DFT results

When Co47 Ga16 V1 in Fmm2, orthorhombic is calculated with DFT-r2SCAN, the crystallographic density Dx is 8.86 g/cm^3, the energy relative to competing phases is 88 meV per atom, the cohesive energy (E_coh) is 4.27 eV/atom and the density of states at the Fermi level is 0.91 per eV per atom.

We ran DFT-r2SCAN on Cu2 Li5 Si2 in P-3m1, trigonal and found that its formation energy from the elements is -0.28 eV/atom.

We ran r2SCAN+rVV10 on Ba2 In1 Sb1 Se5 in Cmc21, orthorhombic and found that its net magnetic moment μ is 0.00 Bohr magnetons per atom.

When the (001) surface of Pd4SiAs in Pnma is calculated with DFT-r2SCAN, the work function Φ is 4.79 eV.

We ran DFT-r2SCAN on Mo3 O36 Ru1 Sc17 in P1, triclinic and found that its K0 is 175 GPa.

We ran DFT-r2SCAN on gaspéite (nickel(II) carbonate) and found that its elastic shear modulus is 78 GPa and its elastic modulus is 200 GPa.

When a N_i center in Ga2 La1 Mg6 in P4/mmm, tetragonal is calculated with DFT-r2SCAN, the relaxation volume of one N interstitial is -4.1 Å3 and the change in total magnetic moment of the cell on adding one N atom is 0.00 Bohr magnetons.

When Sr2YAg5S6 in C2/m is calculated with DFT-HSE06, the bulk modulus calculated with the HSE06 hybrid functional is 58 GPa, the shear modulus calculated with the HSE06 hybrid functional is 23 GPa and the modulus of elasticity (HSE06) is 61 GPa.

When an Al1 Ho2 Ni2(001) slab in Immm, orthorhombic is calculated with RPBE, the energy of nitrogen adsorption with the revised Perdew–Burke–Ernzerhof (RPBE) functional is -1.04 eV.

When CuV(PO4)2 in P21/m is calculated with r2SCAN+U, the crystallographic density Dx is 3.75 g/cm^3 and the energy relative to competing phases is 33 meV per atom.

We ran r2SCAN+rVV10 on As5 Ca2 Rb1 in Cmc21, orthorhombic and found that its formation energy from the elements is -0.77 eV/atom.

When a N_i center in Ca2 Gd1 O3 in P-3m1, trigonal is calculated with DFT-r2SCAN (remark: with one O atom pushed out of its site, with the framework broken), the Eb of one added N atom is 1.01 eV.

In experiments on YC2 (I4/mmm), the band gap is 0 eV (a metal, no gap). When tetragonal yttrium dicarbide in I4/mmm, tetragonal is calculated with r2SCAN+rVV10, the calculated band gap is 0.00 eV.

When strontium hydride chloride in P4/nmm, tetragonal is calculated with PBEsol, at the ground state's structure, the estimated energy of the trivalent cerium 5d state below the bottom of the conduction band is 0.61 eV.

We ran DFT-r2SCAN on Re1 Rh2 Ti3 in P4/mmm, tetragonal and found that its formation energy from the elements is -0.77 eV/atom.

When a Ni4 P4 Y3(100) slab in Immm, orthorhombic is calculated with DFT-r2SCAN (remark: on (100), N next to Ni and Y, H to P), the r2SCAN energy of NH3 fragments coadsorbed on neighboring sites is -0.33 eV.